Simulation summary

crystal; symmetry; case; theory; remark; atomic volume [Å³ per atom]; experiment
GaCuMn; P6₃/mmc; -; GGA-PBEsol; -; 12.7; -
Hf₂O; P-3m1; -; LDA; -; 14.6; -
thortveitite-type cobalt pyroarsenate; -; at 15 GPa; HISS; doubtful: the cells may be in different spin or electronic states, so their differences needn't come from the stated change; 10.6; Co2As2O7 (P-1) at ambient pressure: volume 11.81 Å³/atom (295 K, diffraction)
ZnPdZrMg; F-43m; -; OFR2; -; 17.0; -
Ga₂InN₂As; Imm2; under biaxial strain of -0.75% in the (001) plane; MS-PBEl; -; 16.2; -
TiNH; F-43m; -; HSE; -; 8.3; -
SiGe; P3m1; under biaxial strain of +4.5% in the (0001) plane; HSE; -; 23.0; -
PbSrBa₂Te₂S₂; P2/m; -; r²SCAN; -; 35.4; -
BiLi₂NaBr₆; R-3; under biaxial strain of +2.25% in the (0001) plane; r2SCAN+SOC; -; 30.0; -
Bi₃SbS₄Te₂; Pm; -; rVV10; -; 29.4; -
TiHf₃C₂Ge₂; P3m1; -; optB88-vdW; -; 15.4; -
MgZrCuAg; F-43m; -; GGA-PBEsol; -; 17.2; -